First-principles data

Calculations on Pd4Te [P-42_1c] with GGA-PBEsol yield a volume of 16.7 Å³ per atom.
Calculations on AgSr4 [I4/m] with r²SCAN yield a volume of 45.0 Å³ per atom.
Calculations on MoSi2-type HfPd2 with LDA yield a volume of 16.0 Å³ per atom.
Calculations on Ta3NbSn2O12 [P1] with r²SCAN yield a volume of 13.0 Å³ per atom.
Calculations on Ti6In2N [P-3m1] with PET-OMat-S (machine-learned potential) yield a volume of 16.4 Å³ per atom.
With rev-vdW-DF2, we obtain for TiTeSe2 [Pm] a volume of 23.0 Å³ per atom.
With GGA-PBEsol, we obtain for Cd8Mg2S6Se3Te [Pm] a volume of 26.1 Å³ per atom.
Calculations on hexagonal tantalum diboride with r²SCAN yield a volume of 9.1 Å³ per atom. Experiment gives it a volume of 8.93 Å³/atom (diffraction).
Calculations on Cs2Ni3S4 [Fmmm] with r²SCAN yield a volume of 24.5 Å³ per atom.
Calculations on MoWPt2 [C2/m] with vdW-DF2 yield a volume of 16.7 Å³ per atom.
With r²SCAN, we obtain for Pb3Pt12Sn [Im-3m] a volume of 17.0 Å³ per atom.
Calculations on Cu2EuGa2 [P4/nmm] with r²SCAN yield a volume of 17.9 Å³ per atom.
Calculations on Al6Pd5 [C2/m] with GGA-PBEsol (remark: doubtful: it relaxed to a cell whose proportions differ from the given one's by over 8%) yield a volume of 14.8 Å³ per atom.
Calculations on AgScTe2 [P-42_1m] with GGA-PBEsol yield a volume of 25.4 Å³ per atom.
With SevenNet-l3i5 (machine-learned potential), we obtain for Ag2GeS2Te [Imm2] a volume of 26.3 Å³ per atom.
With SevenNet-0 (machine-learned potential), we obtain for B4CrW3 [Imm2] a volume of 10.2 Å³ per atom.
Calculations on Zr2O [P-3m1] with r²SCAN yield a volume of 16.1 Å³ per atom.
With PET-OMAD-S (machine-learned potential), we obtain for SbTi3 [Pm-3m] a volume of 17.2 Å³ per atom. Experiment gives SbTi3 (Pm-3n) a volume of 17.76 Å³/atom (diffraction).
With HSE, we obtain for GeMn3 [Pm-3n] (remark: doubtful) a volume of 16.4 Å³ per atom.
With PET-OMAD-S (machine-learned potential), we obtain for Pd8Zn3P2 [Cmmm] (remark: doubtful: it relaxed to a cell whose proportions differ from the given one's by over 8%) a volume of 14.8 Å³ per atom.
With r2SCAN+D3(BJ), we obtain for Ag2As3Au2O8P [Pm] a volume of 15.0 Å³ per atom.
Calculations on NbSn2Te8Zr [Pm] with rev-vdW-DF2 yield a volume of 31.0 Å³ per atom.
Calculations on Si2WZr2 [P4/mbm] with r2SCAN+SOC yield a volume of 17.0 Å³ per atom.
Calculations on Ba4Hf2S12TiZr [I4mm] with r²SCAN yield a volume of 24.5 Å³ per atom.
With r²SCAN, we obtain for HfMoN6Ti4 [C2/m] a volume of 10.0 Å³ per atom.
With r²SCAN, we obtain for F6KRe [R-3m] a volume of 15.0 Å³ per atom.
Calculations on Al4Cd3PtSr2 [P-4m2] with GGA-PBEsol yield a volume of 22.3 Å³ per atom.
With PET-MAD-S 1.6 (machine-learned potential), we obtain for O4SbTl [Cmmm] a volume of 13.3 Å³ per atom.
Calculations on AuIn4Pd [P4/mmm] with GGA-PBEsol yield a volume of 22.2 Å³ per atom.
Calculations on AgRh2Zn3 [P4/mmm] with GGA-PBEsol yield a volume of 13.8 Å³ per atom.
Calculations on Ba2Mg6Si3 [P-62m] with LAK yield a volume of 26.0 Å³ per atom.
Calculations on KAg3ZrSe4 [P-43m] with MACE-MPA-0+D3(BJ) (machine-learned potential) yield a volume of 29.3 Å³ per atom.